Calculated properties

According to r²SCAN+U, lanthanum cobalt platinum oxide (La2CoPtO6) [P2_1/c] has a total magnetic moment per atom of 0.00 μ_B/atom.
At the DFT-r2SCAN level, B2 ZnMn shows a total magnetic moment per atom of 0.00 μ_B/atom.
According to DFT-r2SCAN, BiFeO4 [I41md] has a total magnetic moment per atom of 0.00 μ_B/atom.
According to DFT-r2SCAN, Gd3NbO7 [Cmcm] has a total magnetic moment per atom of 0.00 μ_B/atom.
According to r²SCAN+U+rVV10, Ti2IBrCl2 [Pmn2_1] has a total magnetic moment per atom of 0.00 μ_B/atom.
At the r²SCAN+rVV10 level, thallium uranium bromide (TlUBr6) [Cc] shows a total magnetic moment per atom of 0.00 μ_B/atom.
According to DFT-r2SCAN, lammerite (copper(II) orthoarsenate) [P2_1/c] has a total magnetic moment per atom of 0.00 μ_B/atom.
According to DFT-r2SCAN, titanium niobium sulfide (TiNb4S8) [P6_3/mmc] has a total magnetic moment per atom of 0.01 μ_B/atom.
When NiCr2O4 (spinel) is measured, the saturation moment per atom is 0.0471 μB (4.2 K, at 10 kOe). According to r²SCAN+U, nickel(II) chromite (NiCr2O4) [Ima2] has a total magnetic moment per atom of 0.00 μ_B/atom.
In experiments on MgFe2O4 (Fd-3m), the saturation moment per atom is 0.157 μB (spinel, 0 K). According to r²SCAN+U, magnesioferrite (magnesium ferrite) has a total magnetic moment per atom of 0.00 μ_B/atom.
When SrRuO3 (orthorhombic perovskite, Pnma) is measured, the saturation moment per atom is 0.28 μB. At the DFT-r2SCAN level, tetragonal perovskite monostrontium ruthenate [I4/mcm] shows a total magnetic moment per atom of 0.40 μ_B/atom.
As measured, Sr2FeReO6 (I4/m) has a saturation moment per atom of 0.27 μB (double perovskite). According to DFT-r2SCAN, double perovskite strontium iron rhenium oxide [I4/m] has a total magnetic moment per atom of 0.30 μ_B/atom.
Measurements on ZrMnP (Pnma) find a net moment of 0.633 μB/atom (at 50 K, by magnetometry, on a single crystal). At the DFT-r2SCAN level, zirconium manganese phosphide (ZrMnP) [Pnma] shows a total magnetic moment per atom of 0.70 μ_B/atom.
At the DFT-r2SCAN level, cobalt indium tin oxide (CoIn2SnO6) [R3] shows a total magnetic moment per atom of 0.00 μ_B/atom.
At the r²SCAN+rVV10 level, barium rhodium selenide (Ba4RhSe) [C2/m] shows a total magnetic moment per atom of 0.15 μ_B/atom.
According to r²SCAN+rVV10, barium cobalt phosphide (BaCoP) [P4/nmm] has a total magnetic moment per atom of 0.00 μ_B/atom.
According to DFT-r2SCAN, Cr3P [I-4] has a total magnetic moment per atom of 0.00 μ_B/atom.
According to DFT-r2SCAN, GdMo2Al4 [I4/mmm] has a total magnetic moment per atom of 1.01 μ_B/atom.
According to DFT-r2SCAN, strontium titanium oxide (Sr2Ti2O5) [Imma] has a total magnetic moment per atom of 0.11 μ_B/atom.
According to DFT-r2SCAN, titanium manganese nitride (Ti4Mn2N) [Fd-3m] has a total magnetic moment per atom of 0.38 μ_B/atom.
At the r²SCAN+rVV10 level, vanadium oxide (VO3) [C2/m] shows a total magnetic moment per atom of 0.00 μ_B/atom.
At the r²SCAN+U level, Ruddlesden-Popper dicalcium manganate [I4_1/acd] shows a total magnetic moment per atom of 0.00 μ_B/atom.
At the r²SCAN+rVV10 level, Cr2Te2IBr [Pmm2] shows a total magnetic moment per atom of 1.02 μ_B/atom.
At the r²SCAN+U level, iron monoxide (FeO) [C2/c] shows a total magnetic moment per atom of 0.00 μ_B/atom.